First-principles data

Formula; Space group; Case; experiment; Method; Remark; Result
ordered Mg0.5Zn0.5Se; R3m, #160; at 1.5 GPa; -; DFT (PBEsol); -; atomic volume 23.6 A^3/atom
proustite (Ag3AsS3); -; -; formation enthalpy = -111 kJ/mol (by high-temperature calorimetry); r2SCAN meta-GGA; -; E_form -0.18 eV per atom
Ni2Cr2Zr2Si5; Ibam, #72; -; -; DFT (PBE); -; E_form -0.53 eV per atom
ordered In0.8Ga0.2As; Imm2, #44; -; In0.8Ga0.2As (alloy, zinc blende, F-43m): band gap = 0.52 eV (film, 300 K, photoluminescence); DFT (PBEsol); -; theoretical energy gap 0.00 eV
rocksalt InP; Fm-3m, #225; -; bulk modulus = 130 GPa (6-coordinate, high-pressure phase); PET-OMAD-S (machine-learned potential); -; bulk modulus B_0 80 GPa
Co2TaTiSi2; Pmn21, #31; +1.5% uniaxial strain along [001], other dimensions held; -; AM05; -; theoretical energy gap 0.00 eV
Sn2Cu3Ni3; Pmm2, #25; -; -; PET-OMat-S (machine-learned potential); -; softest optical mode frequency at q = 0 (negative if unstable) 90.95 cm^-1
CuAu-type In0.5Ga0.5As; -; -; -; DFT (PBEsol); without LO-TO splitting; highest optical phonon frequency at Γ 237 cm^-1
6H-SiC; P63mc, #186; -; static permittivity = 10 (6H, 300 K); r2SCAN meta-GGA; -; static dielectric constant 9.9
CuAu-ordered InGaP2; P-4m2; +1.5% uniaxial strain along [110], other dimensions held; -; DFT (PBEsol); -; "nearest-neighbor distance averaged over all atoms 2.429 Å; distance from indium to the closest atom in its first coordination shell 2.533 Å; first-shell In bond distance (max.) 2.533 Å"
CuCrV3O10; C2/m; -; -; PBE+U; -; E_form -2.04 eV per atom
AgCoC2; Amm2, #38; on the lattice of CoAgB2; -; DFT-LDA; -; "density of states within about 0.2 eV of the Fermi energy 0.534 states/eV per atom; ⟨v_F⟩ 2.885 10⁵ m/s"
TlNi2Se2; I4/mmm, #139; -; -; DFT-LDA; -; E_form -0.19 eV per atom
CaF2-type CoSi2; -; -1% biaxial strain in the (001) plane; unstrained CoSi2 (Fm-3m): volume = 12.87 Å³/atom (diffraction); DFT-LDA; -; atomic volume 12.1 A^3/atom
w-BN; P63mc, #186; -; BN (hexagonal, P63/mmc): static permittivity = 4 (ceramic, hot isostatically pressed, porosity up to 2%); DFT (PBEsol); -; static dielectric constant 6.7
wadsleyite (Mg2SiO4); Imma, #74; +1% uniaxial strain along [001], other dimensions held; -; rigid-ion Morse (force field); -; "energy difference ΔE with respect to the unstrained lattice 0.691 meV/atom; applied uniaxial stress (σ > 0 for tension) 2.195 GPa"
Sb2AlNP2; P3m1, #156; -; -; DFT (PBEsol); without LO-TO splitting; highest optical phonon frequency at Γ 486 cm^-1
Ag3Pt; Pm-3m; -; -; LAK; -; atomic volume 18.3 A^3/atom
ordered InP0.25As0.75; P-43m, #215; +1.6% uniaxial strain along [111], other dimensions held; -; GFN1-xTB (tight binding); without LO-TO splitting; highest optical phonon frequency at Γ 312 cm^-1
GaAlN2; P3m1; P3m1 order with 17% unlike pairs; -; revPBE; -; configurational energy relative to the ordered P3m1 structure containing 33% unlike pairs -0.236 meV/atom
GeTi3O8; C222, #21; -; -; DFT (PBEsol); -; "softest optical mode frequency at q = 0 (negative if unstable) 121.0 cm^-1; one-third of the trace of the high-frequency dielectric tensor 5.995; isotropically averaged refractive index n(λ → ∞) 2.448"
TaAlO4; P2/c, #13; -; -; HSE06 hybrid DFT; -; theoretical direct gap E_g,dir 5.458 eV
WMoSTe3; Imm2; -; -; rev-vdW-DF2; -; atomic volume 23.8 A^3/atom
rhombohedral AlLaO3; -; +2.25% uniaxial strain along [11-20]; unstrained AlLaO3 (R-3c): volume = 10.85 Å³/atom (diffraction); MACE-MPA-0 (machine-learned potential); -; atomic volume 11.3 A^3/atom